Calculated properties

## rhombohedral chromium ditelluride (R-3m, no. 166)
r2SCAN results
heat of formation: -0.3 eV per atom

## rhombohedral Cs2Pd3Tl5 (R-3m, no. 166)
r2SCAN results
heat of formation: -0.2 eV per atom

## LiNi(SO4)F (P-1)
r²SCAN+U results
heat of formation: -1.9 eV per atom

## Dy8Ge5C2 (I-4)
r2SCAN results
heat of formation: -0.8 eV per atom

## Cs6AsBr2Cl (P21/c)
r²SCAN+rVV10 results
heat of formation: -1.4 eV per atom

## orthorhombic LiYS2 (P212121, no. 19)
r2SCAN results
heat of formation: -2.1 eV per atom

## monoclinic cesium dihydrogen phosphate (P21/m, no. 11)
r²SCAN+rVV10 results
heat of formation: -2.0 eV per atom
expt.: formation enthalpy -374 kcal/mol (298 K)

## orthorhombic CsMnHfAsS2 (Cmcm, no. 63)
r²SCAN+rVV10 results
heat of formation: -1.3 eV per atom

## tetragonal SmZn2Ga2 (I4/mmm, no. 139)
r2SCAN results
heat of formation: -0.6 eV per atom

## B1 cesium bromide
r²SCAN+rVV10 results
heat of formation: -2.0 eV per atom
expt.: CsBr (Pm-3m): formation enthalpy -405.8 kJ/mol (298 K)

## Tm3Pd3Ge2Si (P-62m)
PBE results
heat of formation: -1.0 eV per atom

## triclinic Tl3AuTeO5 (P-1, no. 2)
r2SCAN results
heat of formation: -0.8 eV per atom

## cubic Cs2Mn2O5 (I213, no. 199)
r²SCAN+U results
heat of formation: -1.7 eV per atom

## tetragonal NaYCr2N4 (I-4, no. 82)
r²SCAN+rVV10 results
heat of formation: -0.9 eV per atom

## rhombohedral Ca3Au4 (R-3, no. 148)
r2SCAN results
heat of formation: -0.8 eV per atom

## CaMg2P2 (P-3m1), no spin
r2SCAN results
heat of formation: -1.1 eV per atom

## Ag3HgF3 (R3m)
HSE06 results
heat of formation: -1.0 eV per atom

## Lu3Pt4 (R-3)
r2SCAN results
heat of formation: -1.3 eV per atom

## orthorhombic Be2OF2 (Cmc21, no. 36)
r²SCAN+rVV10 results
heat of formation: -3.3 eV per atom

## cubic GdAg6In (Fm-3m, no. 225)
r2SCAN results
heat of formation: 0.0 eV per atom

## rhombohedral Pd3Te4 (R-3m, no. 166)
r²SCAN+rVV10 results
heat of formation: -0.3 eV per atom

## ZrZnAl2 (I4/mmm)
r2SCAN results
heat of formation: -0.5 eV per atom

## hexagonal Hf3CoNi2Ga3 (P-62m, no. 189)
r2SCAN results
heat of formation: -0.6 eV per atom

## Li3Co2Fe2O8 (C2/m)
r²SCAN+U results
heat of formation: -1.6 eV per atom

## trigonal FePdCu (P3m1, no. 156)
r2SCAN results
heat of formation: 0.0 eV per atom

## orthorhombic Na5InS4 (Pmmn, no. 59)
r2SCAN results
heat of formation: -1.2 eV per atom

## trigonal sodium tetrafluoroberyllate (P-3m1, no. 164)
r2SCAN results
heat of formation: -3.2 eV per atom

## tetragonal TiFe (P4mm, no. 99)
r2SCAN results
heat of formation: -0.2 eV per atom
expt.: TiFe (Pm-3m): formation enthalpy -45 kJ/mol, or -0.233 eV per atom (at 298 K, by solution calorimetry)

## monoclinic Li3AlS3 (C2, no. 5)
r²SCAN+rVV10 results
heat of formation: -1.4 eV per atom

## orthorhombic ZrWFe (Cmcm, no. 63)
PBE results
heat of formation: -0.1 eV per atom

## orthorhombic lutetium(III) telluride (Fddd, no. 70)
r²SCAN+D4 results
heat of formation: -1.6 eV per atom

## triclinic BaZnSi2Te6 (P1, no. 1)
HSEsol results
heat of formation: -0.6 eV per atom